compound	symmetry	case	observed	method	result
PbFCl-type calcium fluorobromide	P4/nmm, tetragonal	start: r²SCAN	-	G0W0@r²SCAN	least direct gap by G0W0 from r2SCAN 8.11 eV; excess of the least direct gap over the band gap by G0W0 from r2SCAN 0.03 eV
rhombohedral CsK2Ag3P2	R-3m, rhombohedral	-	-	r²SCAN+rVV10	density 4.60 g/cm³; energy above competing phases -23 meV/atom; cohesive energy 2.82 eV/atom
HgHI	P4/nmm	-	-	HSE06	calculated band gap 3.43 eV
trigonal LiGa2S2Br	P3m1, trigonal	-	-	r2SCAN	volume 22.4 Å³ per atom
monoclinic AuTeBr	P21/c, monoclinic	-	-	r²SCAN+D4	net moment 0.00 μB per atom
Pa2Mo2O11	C2/m	-	-	r2SCAN	density 4.71 g/cm³; energy above competing phases 14 meV/atom; cohesive energy 6.54 eV/atom
monoclinic Cu3ZnO4	Pc, monoclinic	-	-	r2SCAN	calculated band gap 0.67 eV
monoclinic PbVF7	Pm, monoclinic	-	-	r²SCAN+U	volume 13.7 Å³ per atom
rhombohedral SrMo6S8	R-3, rhombohedral	-	volume = 18.81 Å³/atom (diffraction)	r2SCAN	volume 19.4 Å³ per atom
YMgAl	P-62m	-	-	r2SCAN	density 3.27 g/cm³; energy above competing phases -18 meV/atom; cohesive energy 3.51 eV/atom; states at Fermi level 0.16 per eV per atom
orthorhombic ZrMn2Pt3Sb3	C222, orthorhombic	-	-	r2SCAN	largest atomic moment 4.28 μB; magnetisation 0.56 T; size of the spin polarisation at Fermi level 100 %; lead of parallel spins over the best other order 28.6 meV per magnetic atom
monoclinic LiCrCl3	Cc, monoclinic	-	-	r²SCAN+rVV10	lead of parallel spins over the best other order 6.9 meV per magnetic atom
trigonal Ti6Co8Ge3Si3	P3m1, trigonal	-	-	r2SCAN	energy of formation -0.60 eV per atom
GdOs2	P63/mmc	-	-	r2SCAN	calculated band gap 0.00 eV
Rb3SbS4	Cmc21	-	-	PBE	calculated band gap 2.18 eV
rhombohedral La2Co17	R-3m, rhombohedral	-	-	r2SCAN	largest atomic moment 1.97 μB; magnetisation 1.33 T; size of the spin polarisation at Fermi level 69 %; lead of parallel spins over the best other order 92 meV per magnetic atom
triclinic Cr3O8	P-1, triclinic	-	-	HSE06	energy of formation -1.43 eV per atom
VOF	P213	-	-	r²SCAN+rVV10	energy of formation -2.91 eV per atom
SrCaZn2Ga2	P-3m1	no spin	-	r2SCAN	energy of formation -0.46 eV per atom
hexagonal LaZn3P3	P63/mmc, hexagonal	-	-	r2SCAN	density 4.96 g/cm³; energy above competing phases 7 meV/atom; cohesive energy 3.40 eV/atom
hexagonal Li2CuN	P6/mmm, hexagonal	-	-	HSE06	calculated band gap 0.54 eV
Cs2CuMnS4	I-4	-	-	PBE	energy of formation -0.75 eV per atom
orthorhombic MoBr2F2	Cmce, orthorhombic	-	-	r²SCAN+rVV10	largest atomic moment 1.13 μB; magnetisation 0.00 T; lead of parallel spins over the best other order -21 meV per magnetic atom
orthorhombic K2ZnO2	Ibam, orthorhombic	-	-	PBE	volume 17.6 Å³ per atom
orthorhombic RbRu2O5(OH)	Imm2, orthorhombic	-	-	r²SCAN+rVV10	spin polarisation of a current along its best direction 0.0 %; largest altermagnetic splitting 0.17 eV; mean altermagnetic splitting 0.019 eV; lead of the best altermagnetic order over the best other 59.4 meV per magnetic atom
orthorhombic LiNiOsO4	Imma, orthorhombic	-	-	r²SCAN+U	largest atomic moment 1.60 μB; magnetisation 0.14 T; size of the spin polarisation at Fermi level 18 %; lead of parallel spins over the best other order -86.3 meV per magnetic atom
CuZnP	F-43m	-	-	r2SCAN	density 5.96 g/cm³; cohesive energy 3.06 eV/atom
hexagonal Ca5Rh9Si4	P-6m2, hexagonal	-	-	r2SCAN	energy of formation -0.81 eV per atom
NiMnS2	R3m	start: HSE06	-	G0W0@HSE06	band gap by G0W0 from HSE06 2.22 eV; least direct gap within one spin by G0W0 from HSE06 3.02 eV; splitting of the conduction edge between the spins by G0W0 from HSE06 0.16 eV; splitting of the valence edge between the spins by G0W0 from HSE06 0.00 eV
trigonal FeCoAl	P-3m1, trigonal	-	-	r2SCAN	volume 11.8 Å³ per atom
Rb5I3BrCl	I4mm	-	-	r²SCAN+rVV10	energy of formation -1.86 eV per atom
tetragonal Ca2AuBi	P4/mmm, tetragonal	-	-	PBE	calculated band gap 0.00 eV